Calculated properties

1. strontium hafnium oxide (SrHfO3) in #74: DFT (r2SCAN) cell volume per atom 13.7 A^3/atom
2. CoNiB in #69: DFT (r2SCAN) G 125 GPa, modulus of elasticity in tension 324 GPa
3. YRuSi in Pnma: DFT (r2SCAN) calculated band gap Eg 0.00 eV
4. Y3MnNi8 in #166, double counting: fixed, kelvin: 600: PBEsol+DMFT at 600 K with a fixed double counting relative DMFT spectral weight of the magnetic ions at the poorer gap edge (taken as 0 for no gap or a gap set by a wide band) 0.0 %
5. Mg3Zr2Cl2F12 in #12: DFT (r2SCAN) total magnetic moment per atom 0.00 Bohr magnetons per atom
6. Zr5Sn3P in #193: DFT (LDA) total magnetic moment per atom 0.00 Bohr magnetons per atom
7. NaLaS2 in R-3m: GW (G₀W₀@r2SCAN) calculated band gap Eg 3.74 eV
8. CsCd2Se3 in #5: r2SCAN+rVV10 crystallographic density Dx 5.01 g cm⁻³, energy above the convex hull of competing phases 50 meV/atom, cohesive energy (E_coh) 2.79 eV atom⁻¹
9. LuAgTe2 in #11: r2SCAN+rVV10 crystallographic density Dx 7.59 g cm⁻³, energy above the convex hull of competing phases 28 meV/atom, cohesive energy (E_coh) 4.14 eV atom⁻¹ [measured: LuAgTe2 (trigonal, CuScS2 type, P3m1): density = 8.06 g/cm³ (X-ray)]
10. LiLaO2 in Pnma: DFT (PBE) crystallographic density Dx 4.97 g cm⁻³, energy above the convex hull of competing phases 21 meV/atom, cohesive energy (E_coh) 5.83 eV atom⁻¹
11. FrLiMgI4 in I222: DFT (r2SCAN) cell volume per atom 47.2 A^3/atom
12. lead bromoiodide (PbIBr) in #148: DFT (PBE) crystallographic density Dx 3.66 g cm⁻³, energy above the convex hull of competing phases 13 meV/atom, cohesive energy (E_coh) 2.67 eV atom⁻¹
13. InSbTe3 in #160: HSE06+D3 total magnetic moment per atom 0.00 Bohr magnetons per atom
14. Mn2RhHg in #139: DFT (r2SCAN) maximum on-site magnetic moment 4.05 Bohr magnetons, μ_0M_s 0.00 T, spin polarization ratio at the Fermi energy (absolute value) 0.0 %, energy of the lowest non-ferromagnetic order relative to the ferromagnetic state -98 meV per magnetic atom
15. Th2AlAs in #63: DFT (r2SCAN) total magnetic moment per atom 0.00 Bohr magnetons per atom
16. HgPdV2S4 in #12, double counting: fixed, kelvin: 600: PBEsol+DMFT at 600 K with a fixed double counting relative DMFT spectral weight of the magnetic ions at the poorer gap edge (taken as 0 for no gap or a gap set by a wide band) 0.0 %
17. Ag3VO4 in P1: hybrid DFT (HSE06) calculated band gap Eg 2.76 eV
18. BaZnBr4 in P-421c: r2SCAN+rVV10 calculated band gap Eg 4.46 eV
19. BiCoF6 in #132: r2SCAN+U calculated Eg (direct) 1.60 eV
20. lithium cobalt(II) phosphate (LiCoPO4) in #7: r2SCAN+U cell volume per atom 11.7 A^3/atom [measured: LiCoPO4 (Pnma): volume = 10.15 Å³/atom (243 K, diffraction)]
21. ordered Mg2.5Zn0.5PN in #97: r2SCAN+rVV10 calculated band gap Eg 1.71 eV
22. BaRuAsF in #129: DFT (r2SCAN) total magnetic moment per atom 0.00 Bohr magnetons per atom
23. Cs2Au2ZnAs2 in #12: DFT (r2SCAN) cell volume per atom 37.9 A^3/atom
24. Lu3BiO6 in Cmc21: DFT (r2SCAN) cell volume per atom 13.6 A^3/atom
25. calcium copper titanium oxide (CaCu3Ti4O12) in #204: DFT (r2SCAN) G 123 GPa, modulus of elasticity in tension 312 GPa [measured: Young's modulus = 256 GPa (powder, instrumented indentation)]
26. rutile manganous fluoride: DFT (r2SCAN) μ_0M (r2SCAN) 0.00 T
27. NiMnCl4 in #18: r2SCAN+U+rVV10 ΔEf -1.29 eV atom⁻¹
28. U10C2S3 in #164: DFT (r2SCAN) ΔEf -0.75 eV atom⁻¹
29. Cr2PSe3Br3 in #9: DFT (PBE) ΔEf -0.53 eV atom⁻¹
30. KCuFe2S4 in Pc: DFT (r2SCAN) calculated Eg (direct) 0.77 eV
31. caesium tungstate (Cs2WO4) in #227: r2SCAN+rVV10 ΔEf -2.33 eV atom⁻¹
32. GdPt8Sn in #83: DFT (PBE) calculated band gap Eg 0.00 eV